| Formula | Symmetry | System | Theory | Remark | Result | experiment |
|---|---|---|---|---|---|---|
| MgSnP2O8 | C2/m | - | r2SCAN+D3(BJ) | doubtful: it includes the strain energy of another functional's geometry | ΔEf -2.46 eV/atom | - |
| SrRhZn | P-6m2 | - | DFT-HSE06 | - | mean atomic volume 23.3 A^3/atom | - |
| ZnAt2 | I-42d | - | DFT-r2SCAN | - | a-axis lattice constant 6.526 angstrom; c 11.79 angstrom; ρ 6.420 g/cm³; ⟨dNN⟩ 2.723 angstrom; mean bond length at the Zn site for 4-fold coordination 2.723 angstrom | - |
| ZrS2 | P63mc | - | rVV10 | without LO-TO splitting | highest optical phonon frequency at Γ 332 1/cm | ZrS2 (P-3m1): highest zone-centre phonon 335 cm⁻¹ (Raman at room temperature) |
| rock-salt LiF | - | -0.8% biaxial strain in the (110) plane | HSE06+BSE | - | Eb (lowest direct exciton) 2.136 eV; photon energy of the first optically allowed exciton resonance 9.422 eV; n_BSE(589 nm) 1.480 | unstrained LiF (Fm-3m): exciton binding 1.6 eV (an estimate from experimental data aided by calculation), refractive index 1.39 (visible spectrum) |
| NaAlS2 | P-3m1 | - | DFT-PBEsol | without LO-TO splitting | highest optical phonon frequency at Γ 449 1/cm | - |
| La2SeO5 | Aem2 | - | DFT-PBEsol | - | theoretical Eg (direct) 3.465 eV | - |
| Hf2Ir | I4/mmm | - | DFT-PBEsol | - | ΔEf -0.64 eV/atom | - |
| Li2InAlSeS3 | P1 | - | MACE-MPA-0 (machine-learned potential) | - | ΔEf -1.09 eV/atom | - |
| FePd3Al4 | P4/mmm | - | DFT-HSE06 | - | mean atomic volume 13.4 A^3/atom | - |
| La2CaTiO6 | R-3 | - | MACE-MPA-0 (machine-learned potential) | - | mean atomic volume 13.9 A^3/atom | - |
| Ca2Ga3Al | Cm | - | DFT-PBEsol | - | compression modulus 55 GPa | - |
| Cd2Hg2ZnS5 | I-4m2 | - | vdW-DF-cx | - | electron effective mass 0.07 m0 | - |
| Cu3Ga | Fm-3m | - | DFT-PBEsol | without LO-TO splitting | highest optical phonon frequency at Γ 218 1/cm | - |
| Ti8Mo2NiPd | I4/mmm | - | PET-OMat-S (machine-learned potential) | doubtful: the cell is unstable against strain in DFT | elastic tensor component C11 170.5 GPa; elastic tensor component C12 112.1 GPa; elastic tensor component C13 103.2 GPa; elastic tensor component C33 177.8 GPa; elastic tensor component C44 -75.14 GPa | - |
| Ca2AlTaO6 | R-3 | - | SevenNet-0 (machine-learned potential) | without LO-TO splitting | highest optical phonon frequency at Γ 840 1/cm | - |